Computed values

Compound, Space group, Functional, Result, experimental value
C28H18Eu2N4O16S2, #2, r2SCAN+rVV10, volume scaling exponent of the magnetic moment 0.17; bulk modulus (K) 22.8 GPa, -
SrZr2F10, #15, DFT-r2SCAN, mean Bader atomic volume of strontium 17.4 Å^3; mean Bader atomic volume of zirconium 9.7 Å^3; mean Bader atomic volume of fluorine 15.5 Å^3, -
La3Ge4, #63, DFT-r2SCAN, lightness (L*) 78; CIE 1976 a* coordinate -1; CIELAB b* 2; colour coordinate C* (CIELAB) 3, -
Y2Pt3, C2/m, DFT-r2SCAN, bulk modulus B0 132 GPa, -
NaYbP2S6, #2, DFT-r2SCAN, elastic tensor component C24 -4.5 GPa; elastic tensor component C25 0.6 GPa; elastic tensor component C26 -1.8 GPa; elastic tensor component C34 -7.3 GPa; elastic tensor component C35 -0.9 GPa; elastic tensor component C36 0.0 GPa, -
C6H18N4O7S2, #2, r2SCAN+rVV10, atomic volume 8.5 A^3/atom, volume 8.77 Å³/atom (diffraction)
CoRh4Zn2Ge, P4/mmm, DFT-r2SCAN, Fermi-level DOS projected onto Co 3d orbitals (per eV per Co atom) 0.39; Fermi-level DOS projected onto Rh 4d orbitals (per eV per Rh atom) 0.31; Fermi-level DOS projected onto Zn 3d orbitals (per eV per Zn atom) 0.008; Fermi-level DOS projected onto Ge 4s orbitals (per eV per Ge atom) 0.022; Fermi-level DOS projected onto Ge 4p orbitals (per eV per Ge atom) 0.092, -
Ca2Au2InGa3, #8, DFT-r2SCAN, Re(ε) at 633 nm -2.7; imaginary part of the dielectric constant at a wavelength of 633 nm 21, -
La4CoAg3, P4/mmm, DFT-r2SCAN, electron occupation of the 5d subshell per lanthanum atom 2.3; occupied La 5d band centre relative to EF -1.70 eV; electron occupation of the 4f subshell per lanthanum atom 0.2; occupied La 4f band centre relative to EF -1.40 eV; electron occupation of the 3d subshell per cobalt atom 7.7; occupied Co 3d band centre relative to EF -1.99 eV, -
C13H16N4O4S, #2, r2SCAN+rVV10, electron effective mass for density of states calculations 10 m_0; electron effective density of states (Nc) at 300 K 8.1e+20 cm⁻³; energy separation to the next conduction band 0.02 eV; hole effective mass mh* 7.4 m_0; hole density-of-states effective mass 5.4 m_0; hole effective density of states (Nv) at 300 K 3.1e+20 cm⁻³, -
Ba3InP3, #64, r2SCAN+rVV10, conduction-band effective mass along c 0.45 m_0; b-axis electron effective mass 0.79 m_0; electron effective mass along the a axis 0.85 m_0, -
La2Ni4AlP3, P-4m2, DFT-r2SCAN, Re(ε) at 633 nm 4.7; imaginary part of the dielectric constant at a wavelength of 633 nm 13, -
Tl-1212 TlSr2YCu2O7, -, DFT-HSE06, theoretical minimum direct energy gap 3.00 eV; theoretical electronic band gap Eg with SOC included 2.15 eV, -
Rb3GdP2S8, P21, r2SCAN+rVV10, magnetic moment 0.50 μ_B/atom, -
BaCmAgPo3, #63, r2SCAN+rVV10, total magnetic moment 0.00 μB per formula unit, -
Ca6MnO8, Fm-3m, r2SCAN+U, E_f -3.04 eV atom⁻¹, -